DFT results

Task: estimate the r²SCANh result for rhombohedral Gd<sub>6</sub>UO<sub>12</sub>.
Answer: magnetization M 2.2 μ_B/atom

Task: estimate the HLE17 result for BaFe<sub>2</sub>Sb<sub>4</sub>O<sub>14</sub> in #15.
Answer: magnetization M 0.4 μ_B/atom

Task: estimate the TPSS result for Co<sub>5</sub>Cu in #10.
Answer: magnetization M 1.4 μ_B/atom

Q: What does PBEsol give for CaPdMn in Imma (remark: not the ground state)?
A: The magnetization M is 1.2 μ_B/atom.

Q: What does rMGGAC give for Cr<sub>3</sub>NbHf<sub>2</sub>N<sub>6</sub> in #156 (P = 10 GPa) (remark: doubtful)?
A: The magnetization M is 0.2 μ_B/atom.

Task: estimate the r²SCAN result for Co<sub>5</sub>Pt<sub>4</sub> in #139.
Answer: magnetization M 1.3 μ_B/atom

Task: estimate the OFR2 result for CrTe2 in Pnnm (remark: not the ground state).
Answer: magnetization M 0.0 μ_B/atom
Experimentally, CrTe2 (P-3m1) has a saturation moment per atom of 0.7 μB (magnetisation).

Task: estimate the TM result for Co<sub>9</sub>ZnGa<sub>2</sub> in #123 (-1.5% equibiaxial strain in (001)).
Answer: magnetization M 1.1 μ_B/atom

Task: estimate the r²SCAN result for LiFeO<sub>2</sub> in #141 (up-down-up-down spin configuration).
Answer: magnetization M 0.0 μ_B/atom

Task: estimate the SCAN+rVV10 result for NiGaO<sub>3</sub> in #194.
Answer: magnetization M 0.2 μ_B/atom

Q: What does MS1 give for Ag4Co in Ibam (+0.75% uniaxial strain along [100])?
A: The magnetization M is 0.4 μ_B/atom.

Q: What does SOGGA give for TiCr<sub>2</sub>NbO<sub>8</sub> in #21?
A: The magnetization M is 0.4 μ_B/atom.